Simulation summary

At the HSE level, Sr2AcBiO6 (P21/c) shows a calculated smallest direct gap of 3.83 eV, a calculated E_gap with SO coupling of 3.28 eV and a calculated direct band gap with SOC of 3.81 eV.
At the r2SCAN+rVV10 level, Ba2CaGaTe5 (Cmc21) shows a formation energy per atom of -1.41 eV atom⁻¹.
At the r²SCAN level, Sr2IF3 (C2/m) shows a me* of 0.78 m_e.
At the r2SCAN+U level, YNi4Au3O12 (Im-3) shows a plasma energy ħω_p of 2.46 eV, a vF,rms of 3.82 ×10⁵ m/s, a resistivity–mean free path product (ρλ) of 33.9 ×10⁻¹⁶ Ω m² and a spin polarization of the current of 100 %.
At the HSE level, K2MgWO2(PO4)2 (P41212) shows a calculated band-gap energy of 4.95 eV.
According to r²SCAN, Mg4In5Al (P4/mmm) has a closest In–Al contact distance of 3.07 Å and a closest Mg–In contact distance of 3.15 Å.
According to r²SCAN, Ta3Ru4Zn (Pmmm) has an absorption cross section per unit volume of a small sphere in water from 400 to 700 nm of 7.1 μm²/μm³ and an absorption cross section per unit volume of a small sphere in water from 700 to 1350 nm of 3.8 μm²/μm³.
According to r²SCAN, Y2Fe3CoSi4 (P-4m2) has a formation energy per atom of -0.60 eV atom⁻¹.
According to r²SCAN, Sc3AgAl2 (P4/mmm) has a plasma energy ħω_p of 3.32 eV, a vF,rms of 3.40 ×10⁵ m/s, a resistivity–mean free path product (ρλ) of 17.1 ×10⁻¹⁶ Ω m², a smallest intraband plasma frequency of 3.25 eV, a largest principal value of ωp of 3.45 eV and an electrical resistivity times electron mean free path (ρ·λ) for transport along the best axis of 14.6 ×10⁻¹⁶ Ω m².
According to r²SCAN, La2PtAl (Amm2) has a La 5d projected DOS at the Fermi level (states/eV per La atom) of 1.15, a La 4f projected DOS at the Fermi level (states/eV per La atom) of 0.12, a Pt 5d projected DOS at the Fermi level (states/eV per Pt atom) of 0.23 and an Al 3p projected DOS at the Fermi level (states/eV per Al atom) of 0.86.
At the r2SCAN+rVV10 level, C9H12BNO4 (P21) shows an absolute value of the nuclear quadrupole coupling constant of nitrogen of 1.18 MHz and a highest zero-field quadrupole resonance frequency of the N nuclei of 0.998 MHz.
At the r²SCAN level, Mo3NiB3 (Cmcm) shows a real dielectric function ε1(633 nm) of 2.2 and an imaginary permittivity ε″ at 633 nm of 29.
According to r²SCAN, Y2Zn2Te (R-3m) has a free-carrier plasma energy without interband screening of 3.26 eV, a minimum Drude plasma frequency over polarization directions of 2.63 eV, a lowest plasmon energy of 14.11 eV, an opaque-surface solar absorptance α_sol of 51 %, a visible light transmittance of a 10 nm film of 53 % and a hyperbolic bandwidth of 0.00 eV.
At the r²SCAN level, Y7Co2S2 (Imm2) shows a Co-site Vzz of 5.32 ×10²¹ V/m², a Co quadrupolar asymmetry parameter ηQ of 0.34, an absolute value of the nuclear quadrupole coupling constant of cobalt of 54.0 MHz and a highest zero-field quadrupole resonance frequency of the Co nuclei of 11.4 MHz.
At the r²SCAN level, AgZnIrF6 (P-31c) shows a bulk elastic modulus of 54 GPa.
According to r²SCAN, Na2SrMg(PO4)2 (C2/c) has a closest P–O contact distance of 1.52 Å, a closest Mg–O contact distance of 2.04 Å, a closest Na–O contact distance of 2.27 Å and a closest Sr–O contact distance of 2.57 Å.
According to r²SCAN, CaPd4Zn2Ga (R-3m) has a plasma energy ħω_p of 5.86 eV, a vF,rms of 7.21 ×10⁵ m/s, a resistivity–mean free path product (ρλ) of 11.2 ×10⁻¹⁶ Ω m², a smallest intraband plasma frequency of 4.87 eV, a largest principal value of ωp of 6.29 eV and an electrical resistivity times electron mean free path (ρ·λ) for transport along the best axis of 9.50 ×10⁻¹⁶ Ω m².
According to r2SCAN+U, NiSn(SO4)2 (C2/m) has a K/μ of 1.90, a longitudinal wave velocity of 5.23 km s⁻¹, a shear sound velocity of 2.91 km s⁻¹, a mean sound speed of 3.24 km s⁻¹, a θD of 412 K and an amorphous limit of the lattice thermal conductivity of 1.1 W/mK.
Measurements on Bi2MoO6 (orthorhombic, Pca21) find a band gap of 2.74 eV (powder, UV-vis diffuse reflectance). At the HSE level, Bi2MoO6 (P42/mnm) shows a calculated band-gap energy of 1.60 eV.
At the r²SCAN level, Ba3CrPu2O9 (P-3m1) shows a Js of 0.21 T.
At the r²SCAN level, Sc2NiSn2 (C2/m) shows a number of 3d electrons per scandium atom in filled states of 1.9, an occupied Sc 3d band center relative to the Fermi level of -1.83 eV, a number of 3d electrons per nickel atom in filled states of 8.9, an occupied Ni 3d band center relative to the Fermi level of -2.06 eV, a number of 5s electrons per tin atom in filled states of 1.4 and an occupied Sn 5s band center relative to the Fermi level of -8.00 eV.
According to r²SCAN, CuGeTeO6 (C2/c) has a hole effective mass at 4° from [10−1] of 6.2 m_e, a b-axis hole mass mh,b of 7.1 m_e and a hole effective mass at 28° from [101] of 17 m_e.
According to r²SCAN, Ni3GeS (Pmc21) has a Ge-site Vzz of 11.9 ×10²¹ V/m², a Ge quadrupolar asymmetry parameter ηQ of 0.19, an absolute value of the nuclear quadrupole coupling constant of germanium of 56.5 MHz, a highest zero-field quadrupole resonance frequency of the Ge nuclei of 9.39 MHz, a S-site Vzz of 1.21 ×10²¹ V/m² and a S quadrupolar asymmetry parameter ηQ of 0.81.
At the r²SCAN level, Ti4WRu3 (P4/mmm) shows a G of 102 GPa, a Young's modulus E of 265 GPa, a Poisson's ratio (μ) of 0.30, a crystallographic density Dx of 9.52 g cm⁻³, a bulk modulus under hydrostatic loading of 222 GPa and a Ranganathan–Ostoja-Starzewski anisotropy index of 0.13.